orthorhombic Y₃TaO₇ in #63 (biaxially strained by -3% in the (010) plane) was studied in DFT (r2SCAN), where its calculated VBM–CBM gap equals 3.85 eV. Within DFT (r2SCAN), Fe2P2O7 in C2/m (-0.5% uniaxial strain along [010]) (remark: doubtful: this method may have relaxed the cell to another structure than the given one) is found to have a calculated VBM–CBM gap of 0.30 eV. Within HSE06+D3(BJ), triclinic TiSOCl₆ in #2 (biaxially strained by -2% in the (001) plane) is found to have a calculated VBM–CBM gap of 3.62 eV. Within mTASK, tetragonal CsNaBr₂ in #129 (biaxially strained by -0.75% in the (001) plane) is found to have a calculated VBM–CBM gap of 8.44 eV. tetragonal Hf₃TiO₈ in #115 was studied in hybrid DFT (HSE06), where its calculated VBM–CBM gap equals 3.81 eV. Within DFT-PBEsol, rhombohedral TiNb₃Co₇Cu in #160 (under uniaxial strain of -4.5% in the [112̄0] direction, other dimensions fixed) is found to have a calculated VBM–CBM gap of 0.00 eV. Within BLYP+D3, stannite Cu2CdGeSe4 in I-42m (+2.4% uniaxial strain along [110]) is found to have a calculated VBM–CBM gap of 0.00 eV. In experiments on Cu2CdGeSe4 (I-42m), the optical gap is 1.2 eV (taken as a direct gap, at 300 K, from a Tauc plot of absorption, on a single crystal). monoclinic MgSbS₂I in #12 (using the MgSbSe₂I cell parameters) was studied in hybrid DFT (HSE06), where its calculated VBM–CBM gap equals 1.82 eV. rhombohedral Zn₃Al₂S₅Se in #146 (biaxially strained by +1% in the (0001) plane) was studied in DFT (r2SCAN), where its calculated VBM–CBM gap equals 2.82 eV. rock-salt TaC in #225 (biaxially strained by -1.2% in the (111) plane) was studied in MS-B86bl, where its calculated VBM–CBM gap equals 0.00 eV. trigonal SnSi₃CGe₃ in #156 was studied in rSCAN, where its calculated VBM–CBM gap equals 0.00 eV. Within DFT (LDA), CuGe4Se3Te2 in I4mm (at 4 GPa) is found to have a calculated VBM–CBM gap of 0.00 eV. monoclinic C₇H₈N₄S in #4 (biaxially strained by -1% in the (001) plane) was studied in HSE06+D3, where its calculated VBM–CBM gap equals 3.66 eV. Within hybrid DFT (HSE06), trigonal SnTaMoS₆ in #156 (under an applied pressure of 4.5 GPa) is found to have a calculated VBM–CBM gap of 0.00 eV. trigonal VZrPt₂S₈ in #156 was studied in MVS, where its calculated VBM–CBM gap equals 0.00 eV. Within rVV10, face-centered cubic Ar is found to have a calculated VBM–CBM gap of 8.32 eV. Experimentally, Ar (Fm-3m) has a band gap of 14.15 eV (fcc). monoclinic SnSe in #11 (-2% strain applied along the [100] axis) was studied in hybrid DFT (HSE06), where its calculated VBM–CBM gap equals 0.79 eV. Experiment gives unstrained SnSe (phase not stated) a band gap of 0.9 eV (indirect, bulk). Within DFT (r2SCAN), tetragonal SrCu₂Ga₂ in #129 is found to have a calculated VBM–CBM gap of 0.00 eV. Within optB88-vdW, hexagonal LiBa₂CuP₂ in #187 is found to have a calculated VBM–CBM gap of 0.38 eV. Within MN12-SX, orthorhombic Zr₄CN in #65 is found to have a calculated VBM–CBM gap of 0.00 eV. Within DFT-PBEsol, hexagonal TlRbLa₂O₄ in #187 (using the CsRbLa₂O₄ cell parameters) is found to have a calculated VBM–CBM gap of 2.05 eV. monoclinic In₅AlP₆ in #6 (biaxially strained by +2.25% in the (010) plane) was studied in DFT (r2SCAN), where its calculated VBM–CBM gap equals 1.01 eV. Within hybrid DFT (HSE06), a freestanding sheet of Pb₂SeTe is found to have a calculated VBM–CBM gap of 1.41 eV. cubic Ba₂GaTaO₆ in #225 was studied in WC, where its calculated VBM–CBM gap equals 3.91 eV.